## GaSe (gallium(II) selenide) in P-6m2, hexagonal
PBE+D3(BJ) results
average volume per atom: 24.4 A^3/atom
experiment: volume 24.14 Å³/atom (diffraction)

## CsO3Cl in P21/m, monoclinic
MACE-MPA-0 (machine-learned potential) results
average volume per atom: 24.0 A^3/atom
experiment: CsO3Cl (R3m): volume 19.67 Å³/atom (298 K, diffraction)

## defect chalcopyrite CdAl2Te4 in I-4, tetragonal, [100] axis strained uniaxially by +1%
GGA-PBE results
average volume per atom: 33.8 A^3/atom

## Fe2CoPd2Ni3 in C2/m, monoclinic, (010) in-plane biaxial strain of +1.6%
GGA-PBEsol results
average volume per atom: 12.1 A^3/atom

## Zr3C2 in R3m
GGA-PBE results
average volume per atom: 15.8 A^3/atom

## Ge2Sn2S3Se in Pm
GGA-PBEsol results
average volume per atom: 22.3 A^3/atom

## BiF3 (bismuth fluoride) in Fm-3m, cubic, relaxed from P-43m
PBE+D3(BJ) results
average volume per atom: 11.7 A^3/atom
experiment: volume 12.09 Å³/atom (295 K, diffraction)

## Rb2Gd2Ti3O10 in I4/mmm, tetragonal
PBE+U results
average volume per atom: 13.7 A^3/atom

## ZrCo6Ge3Si3 in P-6m2, +0.8% uniaxial strain along [1-100]
GGA-PBEsol results
average volume per atom: 12.3 A^3/atom

## Be in P63/mmc, +0.8% biaxial strain in the (0001) plane
PET-OMAD-S (machine-learned potential) results
average volume per atom: 7.9 A^3/atom
experiment: unstrained Be (P63/mmc): volume 8.11 Å³/atom (diffraction)

## HfTa4NbC6 in P3m1, trigonal, [11-20] axis strained uniaxially by -2.4%
GGA-PBEsol results
average volume per atom: 11.0 A^3/atom

## CoAgAl in P3m1, trigonal
r²SCAN results
average volume per atom: 14.4 A^3/atom